According to hybrid DFT (HSE06), Ag (+0.75% (110) biaxial strain) has a calculated Eg of 0.0 eV. Measurements on unstrained Ag (Fm-3m) find a band gap of 0 eV (a metal, no gap).